Computed values

According to r2SCAN meta-GGA, BaGa(PO4)2 in No. 12 (remark: has imaginary modes) has a most imaginary phonon frequency of -55 cm-1.
At the r²SCAN+rVV10 level, Sb10S3 in R-3m shows a volume of 28 Å³ per atom.
At the r2SCAN meta-GGA level, the O 1s core level of Zn3V2O8 in Cmce (reference: IrO2, in space group 136) shows a binding energy from the valence band top of 528.33 eV, a binding energy shift of -1.67 eV, an initial state part of the shift of -2.84 eV and a screening part of the shift of 1.16 eV.
At the r²SCAN+rVV10 level, Ba2Mg2P3 in No. 12 shows a rms displacement at 298 K (Ba, a) of 0.096 Å, a rms displacement at 298 K (Ba, b) of 0.099 Å, a rms displacement at 298 K (Ba, c) of 0.091 Å, a rms displacement at 298 K (Mg, a) of 0.097 Å, a rms displacement at 298 K (Mg, b) of 0.095 Å and a rms displacement at 298 K (Mg, c) of 0.104 Å.
According to r2SCAN meta-GGA, SrAs2O6 in No. 162 (at a temperature of 600 K) has a lattice thermal conductivity (a) of 7.9 W/(m K), a lattice thermal conductivity (b) of 7.9 W/(m K) and a lattice thermal conductivity (c) of 3.3 W/(m K).
According to r²SCAN+rVV10, Ba3SiS5 in No. 62 (at a temperature of 600 K) has a lattice thermal conductivity within one 100 nm grain (a) of 0.52 W/(m K), a lattice thermal conductivity within one 100 nm grain (b) of 0.64 W/(m K) and a lattice thermal conductivity within one 100 nm grain (c) of 0.58 W/(m K).
According to HSE06 + spin-orbit coupling, mobile holes (h⁺) in Zr3O3N2 in No. 8 has a highest power factor over relaxation time (300 K) of 26 ×10¹⁰ W/(m K² s), a highest power factor over relaxation time (600 K) of 39 ×10¹⁰ W/(m K² s) and a highest power factor over relaxation time (900 K) of 48 ×10¹⁰ W/(m K² s).
At the r2SCAN meta-GGA level, Mn3As2 in No. 12 shows a net magnetic moment of 0.0 μB per atom.
According to HSE06 + spin-orbit coupling, electrons in SrMgP2O7 in P21/c has a Seebeck coefficient at 900 K (doping 1e+18 per cm³) of -542 μV/K, a Seebeck coefficient at 900 K (doping 1e+19 per cm³) of -345 μV/K and a Seebeck coefficient at 900 K (doping 1e+20 per cm³) of -161 μV/K.
At the r2SCAN meta-GGA level, Zn2GaO2N in No. 36 (at a temperature of 300 K) shows a median free path (heat carriers) of 200 nm, a median speed (heat carriers) of 3.0 km/s and a median lifetime (heat carriers) of 61 ps.
According to r2SCAN meta-GGA, KBO2 in R-3c has a highest phonon frequency of 1550 cm-1, a mean phonon frequency of 507 cm-1, a Debye temperature of the mean phonon frequency of 973 K, a widest phonon gap of 182 cm-1, a zero point energy of 94.4 meV/atom and an isochoric specific heat at 298 K of 0.797 J/(g K).
At the HSE06 + spin-orbit coupling level, mobile holes (h⁺) in MgZn2As2 in No. 164 shows a Seebeck coefficient at 900 K (doping 1e+18 per cm³) of -192 μV/K, a Seebeck coefficient at 900 K (doping 1e+19 per cm³) of 304 μV/K, a Seebeck coefficient at 900 K (doping 1e+20 per cm³) of 246 μV/K and a Seebeck coefficient at 900 K (doping 1e+21 per cm³) of 106 μV/K.
At the r²SCAN + spin-orbit coupling level, mobile holes (h⁺) in RbSbO2 in No. 15 shows a highest power factor over relaxation time (300 K) of 19 ×10¹⁰ W/(m K² s), a highest power factor over relaxation time (600 K) of 30 ×10¹⁰ W/(m K² s) and a highest power factor over relaxation time (900 K) of 36 ×10¹⁰ W/(m K² s).
At the r²SCAN+rVV10 level, orthorhombic CsCaI3 in Pnma shows a rms displacement along one axis at 0 K (Cs) of 0.058 Å, a rms displacement along one axis at 0 K (Ca) of 0.056 Å and a rms displacement along one axis at 0 K (I) of 0.054 Å.
At the HSE06 + spin-orbit coupling level, tetragonal ZrOS in No. 129 shows a undoped conductivity over relaxation time (a, 900 K) of 0.00026 ×10¹⁸ per Ω m s and a undoped conductivity over relaxation time (c, 900 K) of 0.00011 ×10¹⁸ per Ω m s.
At the r2SCAN meta-GGA level, La2MgO4 in No. 139 shows an electronic permittivity of 4.52, an ionic permittivity of 41.0, a refractive index of 2.13, a birefringence of 0.114, a reflectance below the gap of 0.130 and an electronic polarisability of 12.2 Å³ per formula unit.
According to r²SCAN + spin-orbit coupling, mobile holes (h⁺) in Rb2S3 in No. 36 has a Seebeck coefficient at 300 K (doping 1e+18 per cm³) of 697 μV/K, a Seebeck coefficient at 300 K (doping 1e+19 per cm³) of 498 μV/K, a Seebeck coefficient at 300 K (doping 1e+20 per cm³) of 301 μV/K and a Seebeck coefficient at 300 K (doping 1e+21 per cm³) of 110 μV/K.
At the r2SCAN meta-GGA level, quasi-skutterudite Ca3Co4Sn13 shows a highest phonon frequency of 233 cm-1, a mean phonon frequency of 126 cm-1, a Debye temperature of the mean phonon frequency of 242 K, a widest phonon gap of 7 cm-1, a zero point energy of 23.4 meV/atom and an isochoric specific heat at 298 K of 0.253 J/(g K).
At the r2SCAN meta-GGA level, Mg2HgS3 in Fdd2 shows a powder d of 10.4 pm/V, a largest d with pump and harmonic polarised alike of 14.4 pm/V and a Miller ratio of 0.181 pm/V.
At the r2SCAN meta-GGA level, alpha-Ta3Ge (at a temperature of 600 K) shows a frequency below which heat is carried (50%) of 43 cm-1 and a frequency below which heat is carried (90%) of 94 cm-1.
At the r²SCAN+U level, Ni2ZrSnO6 in R3 (at 300 K) shows a median free path (heat carriers) of 89 nm, a median speed (heat carriers) of 3.4 km/s and a median lifetime (heat carriers) of 19 ps.
According to r²SCAN + spin-orbit coupling, K2AgSb in No. 63 (remark: The undoped crystal's own electrons and holes change the coefficient by 10 μV/K or more up to 10¹⁸ per cm³ at 900 K, and the second set's often at heavier doping and lower temperature too. Those values hang on the gap, and on giving electrons and holes the same relaxation time. r2SCAN usually makes a gap too narrow. HSE06 gives these bands a gap of 1.67 eV) has a undoped conductivity over relaxation time (900 K) of 0.0017 ×10¹⁸ per Ω m s.
According to HSE06 + spin-orbit coupling, electron carriers in marcasite-type OsAs2 has a Seebeck coefficient at 900 K (doping 1e+18 per cm³) of -681 μV/K, a Seebeck coefficient at 900 K (doping 1e+19 per cm³) of -511 μV/K, a Seebeck coefficient at 900 K (doping 1e+20 per cm³) of -318 μV/K and a Seebeck coefficient at 900 K (doping 1e+21 per cm³) of -156 μV/K.
According to r2SCAN meta-GGA, K3Cu3As2 in R-3m has an isochoric specific heat at 298 K of 0.420 J/(g K).
According to r2SCAN meta-GGA, kagome FeGe has a highest mode slope of 6.9 cm-1/GPa, a highest mode Gruneisen parameter of 2.62, a least Gruneisen parameter of modes from 50 cm-1 of -0.1 and a bulk modulus of 115 GPa. Experiment gives FeGe (P6/mmm) a bulk modulus of 135 GPa (hexagonal kagome parent cell, single crystal, high-pressure single-crystal XRD).
At the r2SCAN meta-GGA level, SrNb2O6 in No. 14 (at a temperature of 600 K) shows a lattice thermal conductivity (a) of 3.0 W/(m K), a lattice thermal conductivity (b) of 2.1 W/(m K) and a lattice thermal conductivity (c) of 2.2 W/(m K).
At the r²SCAN + spin-orbit coupling level, electron carriers in Bi2WO6 in No. 41 shows a Seebeck coefficient at 600 K (doping 1e+18 per cm³) of -631 μV/K, a Seebeck coefficient at 600 K (doping 1e+19 per cm³) of -433 μV/K, a Seebeck coefficient at 600 K (doping 1e+20 per cm³) of -238 μV/K and a Seebeck coefficient at 600 K (doping 1e+21 per cm³) of -69 μV/K.
According to r2SCAN meta-GGA, La3SbO3 in C2/m has a percent change of axes for 1 percent of volume (a) of 0.39, a percent change of axes for 1 percent of volume (b) of 0.18 and a percent change of axes for 1 percent of volume (c) of 0.40.
At the r²SCAN + spin-orbit coupling level, Sr3In4Pb in Cmcm (remark: The undoped crystal's own electrons and holes change the coefficient by 10 μV/K or more up to 10²⁰ per cm³ at 300 K, up to 10²¹ at 600 K and up to 10²¹ at 900 K, and the second set's often at heavier doping and lower temperature too. Those values hang on the overlap, and on giving electrons and holes the same relaxation time. r2SCAN can close a real gap. HSE06 gives these bands no gap) shows a undoped conductivity over relaxation time (300 K) of 58 ×10¹⁸ per Ω m s, a undoped conductivity over relaxation time (600 K) of 61 ×10¹⁸ per Ω m s and a undoped conductivity over relaxation time (900 K) of 65 ×10¹⁸ per Ω m s.
At the r2SCAN meta-GGA level, Pd5TlAs in P4/mmm shows a rms displacement along one axis at 0 K (Pd) of 0.038 Å, a rms displacement along one axis at 0 K (Tl) of 0.032 Å and a rms displacement along one axis at 0 K (As) of 0.038 Å.
According to r2SCAN meta-GGA, LaAuGe in No. 186 has a mean on site force constant (La) of 82 N/m, a mean on site force constant (Au) of 90 N/m and a mean on site force constant (Ge) of 107 N/m.
At the r²SCAN+U level, ZnNiCoF6 in No. 163 (at a temperature of 300 K) shows a lattice thermal conductivity of 7.4 W/(m K), an isotopically pure lattice thermal conductivity of 7.5 W/(m K), a lattice thermal conductivity in 100 nm grains of 5.3 W/(m K), a lattice thermal diffusivity of 2.3 mm²/s, an isochoric heat capacity of 3.16 MJ/(m³ K) and a heat capacity weighted anharmonic linewidth percent of frequency of 2.3.